First-principles data

At the PBEsol level, In4Sc3Y in I4/mmm (remark: without LO-TO splitting) shows a highest-frequency Γ mode without LO–TO splitting of 237 cm⁻¹.
At the r²SCAN level, Ga2Al3N5 in R3m (-1.2% biaxial strain in the (0001) plane) shows a lowest optical phonon frequency at Γ (imaginary shown as negative) of 98.47 cm⁻¹, a directionally averaged lattice thermal conductivity κ_L at 300 K of 147.2 W/(m·K), a phonon thermal conductivity perpendicular to the c-axis at 300 K of 178.3 W/(m·K) and a direction-averaged lattice contribution to the thermal conductivity at 300 K with every element isotopically pure of 158.5 W/(m·K).
At the r²SCAN level, AsGa4InP4 in R3m shows an electron band mass of 0.16 mₑ.
At the DD-RSH-CAM level, F6SnSr in Fm-3m shows a calculated minimum direct energy gap of 13.62 eV.
According to r²SCAN, AgGa2AsTe2 in I-4m2 (remark: doubtful: two programs disagree under PBEsol) has a calculated density of 5.736 g cm⁻³.
At the HSE06 level, D022 NbNi3 (remark: without LO-TO splitting) shows a highest-frequency Γ mode without LO–TO splitting of 252 cm⁻¹.
At the r2SCAN+rVV10 level, FeNiS2 in P-4m2 shows a DOS within ~0.4 eV of E_F of 0.594 states/eV per atom, a spin polarization P close to the Fermi level of -49.53 % and a largest local magnetic moment (spin contribution) of 3.135 μB.
According to MACE-MPA-0 (machine-learned potential), CdMgPt2 in I4/mmm has a bulk modulus B of 131 GPa.
At the PET-OMat-S (machine-learned potential) level, C2CuLa in Amm2 shows a mean atomic volume of 14.5 Å^3/atom.
At the HSE06 level, La2MgCd in P4/mmm shows a stiffness matrix element C13 of 32.09 GPa, a stiffness matrix element C33 of 52.17 GPa, a stiffness matrix element C44 of 34.19 GPa and an isotropic Poisson ratio (VRH) of 0.269.
According to vdW-DF-C09, RbKAg2Se2 in P4mm has a stiffness matrix element C33 of 50.13 GPa, a stiffness matrix element C44 of 7.43 GPa, an isotropic Poisson ratio (VRH) of 0.338, a longitudinal sound velocity v_l (polycrystalline) of 3.133 km/s, a polycrystalline transverse sound velocity of 1.550 km/s and an elastic-constant Debye temperature T_D of 175.3 K.
When unstrained InS (orthorhombic, Pnnm) is measured, the smallest direct gap is 2.58 eV (single crystal, 10 K, optical absorption). At the HSE06 level, InS in Pnnm (+0.5% biaxial strain in the (100) plane) shows a calculated minimum direct energy gap of 2.522 eV.
At the r²SCAN level, SrAl2Bi2 in P63/mmc (remark: without LO-TO splitting) shows a highest-frequency Γ mode without LO–TO splitting of 390 cm⁻¹.
According to r2SCAN+D3(BJ)-ATM, Hf2O8SnTi in Cmm2 has a hole conductivity effective mass (directional harmonic mean) of 1.910 mₑ.
In the lab, CdCO3 (R-3c) at ambient pressure shows a volume of 11.39 Å³/atom (diffraction). At the LDA level, otavite (CdCO3) in R-3c (at 3 GPa) shows a mean atomic volume of 10.6 Å^3/atom.
At the PBEsol level, GaMo in Cmcm shows a calculated band-gap energy of 0.00 eV.
At the r²SCAN level, GeSiSn2 in C2 (+2.4% uniaxial strain along [100]) shows a lowest optical phonon frequency at Γ (imaginary shown as negative) of 59.49 cm⁻¹.
At the optB88-vdW level, CrIr3Mn3V in P-6m2 shows a calculated band-gap energy of 0.00 eV.
In experiments on O4PSc (I41/amd), the volume is 10.50 Å³/atom (diffraction). According to r²SCAN, zircon-type O4PSc in I41/amd has a mean atomic volume of 10.5 Å^3/atom.
According to r²SCAN, Cd2Ga3InO8 in R-3m has a calculated density of 6.700 g cm⁻³, an avg. NN distance r_NN of 2.041 Å, an a of 6.115 Å, a cell parameter along the c axis of 15.54 Å and a mean bond length between the Cd site and its 4 nearest neighbours of 2.158 Å.
At the PBEsol level, CsLaTe2O8 in P-3m1 shows a static dielectric constant κ of 9.7.
According to r²SCAN, MgY2SiO6 in I4/m has a calculated density of 5.332 g cm⁻³, an avg. NN distance r_NN of 1.905 Å, an a of 5.221 Å, a cell parameter along the c axis of 7.454 Å and a mean bond length between the Y site and its 12 nearest neighbours of 2.634 Å.
According to PBEsol, Al2AsBi in C222 has an electron band mass of 0.04 mₑ.
At the LDA level, Fe3GaSn2 in P6/mmm shows a largest local magnetic moment (spin contribution) of 1.836 μB.